Calculated properties

cubic Ca₂HgSn (110) in Fm3̄m, 16.0 Å film
functional: HSE06 hybrid DFT
calculated electronic band gap: 0.15 eV

tetragonal TiPtAu in I4mm
functional: HSE06 hybrid DFT
calculated electronic band gap: 0.00 eV

monoclinic CuSnZnMnSe₄ in C2
functional: HSE06 hybrid DFT
calculated electronic band gap: 0.00 eV

tetragonal CuIn₂PSe₂ (100) in I4̄m2, 8.2 Å film
functional: HSE06 hybrid DFT
calculated electronic band gap: 0.91 eV

monoclinic Rb₂NbBr₂I₄ in C2/m
functional: HSE03
remark: doubtful: a missing or small moment may come from starting with too little spin, or none
calculated electronic band gap: 0.00 eV

trigonal Ca₂CdO₃ (101̄0) in P3̄m1, 5.9 Å film
functional: DFT (PBEsol)
calculated electronic band gap: 1.60 eV

hexagonal TaCo₃ (0001) in P6₃/mmc, 4.1 Å film
functional: HSE06 hybrid DFT
calculated electronic band gap: 0.00 eV

CoCuIn3 in P3m1, (11-20) surface, 4.4 Å film
functional: HSE06 hybrid DFT
calculated electronic band gap: 0.00 eV

orthorhombic Mn₃Ga₂Al (100) in Cmmm, 7.6 Å film
functional: WC
calculated electronic band gap: 0.00 eV

InNiGe in F-43m, (110) surface, 6.3 Å film
functional: HSE06 hybrid DFT
calculated electronic band gap: 0.00 eV

CaCuBi, (110) film, about 9 Å thick, with Mg for the outermost Ca
functional: HSE06 hybrid DFT
calculated electronic band gap: 0.25 eV

α-tungsten(VI) oxide (101) in P4/ncc, 6.6 Å film
functional: HSE03
calculated electronic band gap: 3.36 eV
measured: WO3 (P21/c): band gap 2.8 eV (n-type)

hexagonal Y₃MnAl₃Ge₂ (101̄0) in P6̄2m, 6.0 Å film
functional: HISS
remark: not the ground state
calculated electronic band gap: 0.00 eV

MnCu2Zn6 in C2/m
functional: HSE06 hybrid DFT
remark: not the ground state
calculated electronic band gap: 0.00 eV

Rb2CdF2Cl2, (100) film, about 9 Å thick (on the ordered crystal's own axes), with Cu for the outermost Cd
functional: vdW-DF-cx
calculated electronic band gap: 0.00 eV

platinum pernitride, (001) film, about 12 Å thick, with P for the outermost N
functional: r2SCAN meta-GGA
calculated electronic band gap: 0.00 eV

TaV₅W₆, (001) film, about 13 Å thick ({110} on the underlying cubic axes), with Nb for the outermost V
functional: r2SCAN meta-GGA
calculated electronic band gap: 0.00 eV

MgScRhPd, (110) film, about 11 Å thick, with Ag for the outermost Mg
functional: v2-sregTM
calculated electronic band gap: 0.00 eV

ScNiCu in I4mm, (110) surface, 11.3 Å film
functional: HSE06 hybrid DFT
calculated electronic band gap: 0.00 eV

trigonal GeGaSbSe in P3m1, sheet, 1 layer
functional: r²SCAN+D3(BJ)
calculated electronic band gap: 1.04 eV

orthorhombic CaNiIn₂ (001) in Cmcm, 7.5 Å film
functional: AM05
calculated electronic band gap: 0.00 eV

ZnGeSbAs in I212121
functional: HSE06 hybrid DFT
calculated electronic band gap: 0.52 eV

MgFe4Rh5 in P4/mmm, (110) surface, 6.3 Å film
functional: HSE03
calculated electronic band gap: 0.00 eV

Ba2Sc2Cu2Te3Se3 in Cm
functional: HSE06 hybrid DFT
calculated electronic band gap: 0.98 eV

Ga5P3Sb2 in Imm2
functional: r2SCAN meta-GGA
calculated electronic band gap: 0.58 eV

rhombohedral manganese disulfide in R3̄m, sheet, 4 layers
functional: DFT-LDA
calculated electronic band gap: 0.00 eV
measured: bulk MnS2 (Pa-3): band gap 2.0 eV (approximate value quoted from Zhou et al.)

trigonal Cs₂CaCdI₆ (101̄0) in P3̄m1, 21.4 Å film
functional: HSE06 hybrid DFT
calculated electronic band gap: 3.50 eV

orthorhombic TaAu₅ (010) in Amm2, 7.0 Å film
functional: HSEsol
calculated electronic band gap: 0.00 eV

trigonal FrRb₂Br₃ (101̄0) in P3̄m1, 12.8 Å film
functional: HSE06 hybrid DFT
calculated electronic band gap: 3.89 eV

tetragonal praseodymium(III) arsenate in I4₁/a
functional: PBEsol+SOC
calculated electronic band gap: 0.00 eV

TiAl3N4 in I4/mmm, (100) surface, 8.2 Å film
functional: r2SCAN meta-GGA
calculated electronic band gap: 0.00 eV

orthorhombic Sc₆Rh₅Ge (001) in Immm, 13.7 Å film
functional: HSE06 hybrid DFT
calculated electronic band gap: 0.00 eV